crystal	space group	case	theory	remark	result	measured
NiAgCu4(010) surface	Cm, monoclinic	5.5-Å-thick slab	DFT-PBE	-	surface energy 1.41 J m⁻²	-
HfGe2SiO8	Cmmm	-	LAK	doubtful: it includes the strain energy of another functional's geometry	ΔE_f -2.56 eV atom⁻¹	-
TaN	P-6m2, hexagonal	Nb at the Ta position, -2.4% biaxial strain in the (0001) plane, 1/18 doping	DFT-PBEsol	-	ΔE_sub 0.00 eV	-
ordered SnPtS3.5Se0.5	Cm, monoclinic	-	LAK	doubtful: it includes the strain energy of another functional's geometry	ΔE_f -0.50 eV atom⁻¹	-
Heusler Co2MnGa(110) surface	-	8.0-Å-thick slab	DFT-PBEsol	-	WF 4.79 eV	-
ordered CuI0.25Cl0.75	P-43m, cubic	-	DFT-PBEsol	doubtful	static refractive index n(0) averaged over directions 2.509	-
Ta2Si(101) surface	I4/mcm, tetragonal	9.8-Å-thick slab	DFT-PBE	-	WF 3.99 eV	-
ordered In0.5Al0.5GaO3	R3, rhombohedral	-	MACE-MPA-0 (machine-learned potential)	-	G_VRH 84.92 GPa; Hill Young's modulus E_H 220.7 GPa; single-crystal elastic constant C11 334.8 GPa; single-crystal elastic constant C12 148.6 GPa; single-crystal elastic constant C13 103.7 GPa; single-crystal elastic constant C33 284.6 GPa	-
Ti2CN	P4/mmm	(110) surface, 8.6 Å film	DFT (LDA)	-	WF 3.78 eV	-
ordered CdTe0.5Se0.5	P4/mmm, tetragonal	-	PET-OMat-S (machine-learned potential)	-	mixing energy relative to CdTe and CdSe in the Fm-3m structure 32.82 meV per atom	-
L10 NiZn	-	-	DFT-PBEsol	-	volume 11.4 A^3/atom	volume = 12.19 Å³/atom (diffraction)
CsLuS2(11-20) surface	P63/mmc, hexagonal	3.9-Å-thick slab	DFT-PBEsol	-	electron affinity (EA) 2.16 eV	-
TiOCl	Pmmn, orthorhombic	two-dimensional structure, 2-layer slab	r2SCAN+D3(BJ)	doubtful	WF 5.14 eV	-
Y4S5O	P21212, orthorhombic	-	DFT-PBEsol	-	volume 21.7 A^3/atom	-
MgMn4O6	P-1, triclinic	Ru at the Mn position (site 1 of 2), sublattice concentration 1/12	r2SCAN+rVV10	-	net spin magnetic moment per cell 1 μB; maximum local spin moment 3.856 μB	-
MoReSe4	Cm, monoclinic	two-dimensional structure, 2-layer slab	DFT (LDA)	-	WF 4.51 eV	-
ε-InSe	P-6m2, hexagonal	two-dimensional structure, 3-layer slab	r2SCAN+rVV10	-	E_vac − E_VBM 5.76 eV	-
InGaAlP3(010) surface	Cm, monoclinic	8.0-Å-thick slab	LAK	doubtful: it includes the strain energy of another functional's geometry	surface energy 0.87 J m⁻²	-
HfZrS4	C2/m	sheet, 2 layers	PBE0@PBE	-	calculated E_g 2.69 eV	-
VF2	P42/mnm	neutral H interstitial, under +0.5% of biaxial strain in the (001) plane, 24-atom cell	DFT-PBE	-	calculated largest gap near E_F 0.601 eV; calculated energy gap between occupied and unoccupied states 0.601 eV	-
YRh2Ge2(100) surface	I4/mmm, tetragonal	4.1-Å-thick slab	DFT-PBEsol	-	DOS near E_F (about ±0.2 eV) 0.783 states/eV per atom	-
FePt2Ni	P4/mmm, tetragonal	-	DFT-PBE	-	cell length a 2.717 Å; lattice parameter c 7.418 Å	a = 3.871, c = 3.635 Å (ferronickelplatinum)
ordered In0.5Ga0.5Se0.5Te0.5	P3m1, trigonal	two-dimensional structure, 3-layer slab	PBE+D3	doubtful	electron affinity (EA) 4.18 eV	-
CdZn5O6	P3m1, trigonal	neutral O vacancy (site 6 of 6), 36-atom supercell	optB88-vdW	-	calculated largest gap near E_F 0.317 eV; calculated energy gap between occupied and unoccupied states 0.317 eV	-